Calculated properties

DFT-r2SCAN predicts that tetragonal Cu₂ScLuO₂Te₂ [P4mm, #99] has a calculated direct gap E_g,dir of 1.432 eV.

MACE-MPA-0 (machine-learned potential) gives orthorhombic CuCaC₂ [Amm2, #38] a bulk elastic modulus of 78 GPa.

DFT-HSE06 gives monoclinic Cd₄S₃Te [Cm, #8] (-1.5% uniaxial strain along [100]) a calculated direct gap E_g,dir of 1.343 eV, an energy difference ΔE with respect to the unstrained lattice of 0.926 meV atom⁻¹ and a stress along the uniaxial loading direction (positive for tension) of -0.706 GPa.

HSE06+D3(BJ) predicts that 1T-hafnium diselenide has a calculated direct gap E_g,dir of 2.023 eV. Experiment gives it a smallest direct gap of 2.02 eV (1T, reflectivity).

DFT-PBEsol predicts that orthorhombic Rh₂La₂Sb [Immm, #71] has a V/N of 22.5 Å^3/atom.

DFT-HSE06 predicts that orthorhombic AuFrS [Cmcm, #63] has a calculated electronic band gap of 2.28 eV.

PBEsol+DMFT predicts that Nb3WO8 [Pm-3m] (+1.6% uniaxial strain along [111]) has a calculated electronic band gap of 0.00 eV.

DFT-r2SCAN gives tetragonal ZnPtAgHf [I4̄m2, #119] a calculated electronic band gap of 0.00 eV.